First-principles data

KCaAsO₄·8H₂O (space group Amm2, #38) by diffusion Monte Carlo on cohesion (with LDA's fixed nodes, against r2SCAN+rVV10) => correction by diffusion Monte Carlo to the cohesive energy -0.05 eV per atom
SrCaSi₂F₁₂ (space group R3̄m, #166), gap: G0W0, wavelength: 157, thickness: 500 by G₀W₀@r2SCAN => calculated band gap by G0W0 to which the spectrum is moved 12.92 eV
VAg2As2 (space group C2/m) by PET-OMat, harmonic, on a structure that the potential relaxed and DFT didn't => lowest optical phonon at Γ (negative if imaginary) by a learned potential 8 cm⁻¹, highest phonon at Γ without the LO shift by a learned potential 321 cm⁻¹, lowest phonon among the waves that double the cell (negative if imaginary) by a learned potential -22 cm⁻¹, most imaginary phonon (negative, or 0 if there is none) by a learned potential -22 cm⁻¹, top of the phonon spectrum by a learned potential 321 cm⁻¹
BaMgWO₅ (space group P1̄, #2) by r²SCAN => magnetic moment 0.00 μB/atom
CoTa₂S₆ (space group P1̄, #2) by r2SCAN+rVV10 => calculated least direct gap 0.74 eV
K₂Nb₅O₉ (space group P4/mmm, #123) by r²SCAN => volume 12.9 Å³/atom
GaSiO₂ (space group P1, #1) by r²SCAN => volume 16.4 Å³/atom
rock-salt LiBr by r²SCAN => volume 20.6 Å³/atom [experiment: volume 20.81 Å³/atom (diffraction)]